Q: What does PBEsol+U+SOC give for M-gadolinium niobate (biaxial ε_∥ = +3%, (001) plane)?
A: The largest atomic spin magnetic moment is 6.808 μB and the maximum magnitude of the site-projected orbital moment is 0.008 μB.

Task: estimate the LDA result for ferrous pyrophosphate (#12) ([010] axis strained by +1%, remaining dimensions unchanged).
Answer: largest atomic spin magnetic moment 3.594 μB, energy difference ΔE with respect to the unstrained lattice 0.596 meV per atom and stress along the uniaxial loading direction (positive for tension) 1.756 GPa

Experimentally, MnC4N6 (Pnnm) has an ordered moment of 4.61 μB (for Mn, neutron powder diffraction).
Task: estimate the SCAN+rVV10 result for manganese dicyanamide (#136) (remark: not the ground state).
Answer: largest atomic spin magnetic moment 4.472 μB

Task: estimate the HSE06 result for C14H12CoN2O10 (#2) (at 8 gigapascals).
Answer: largest atomic spin magnetic moment 0.049 μB

Q: What does r²SCAN give for MnCr2TiSe6 (R3)?
A: The largest atomic spin magnetic moment is 4.221 μB.

Q: What does LDA give for Cs2F6Rh (#164)?
A: The largest atomic spin magnetic moment is 0.526 μB.

Task: estimate the r2SCAN+rVV10 result for iron tetrafluoride (#121).
Answer: largest atomic spin magnetic moment 3.092 μB

Q: What does mBEEF give for Co2O4PdSi (#42) (biaxial ε_∥ = -1.5%, (001) plane)?
A: The largest atomic spin magnetic moment is 2.516 μB, the energy difference ΔE with respect to the unstrained lattice is 3.257 meV per atom and the average in-plane stress (σ_xx + σ_yy)/2 (tensile > 0) is -2.335 GPa.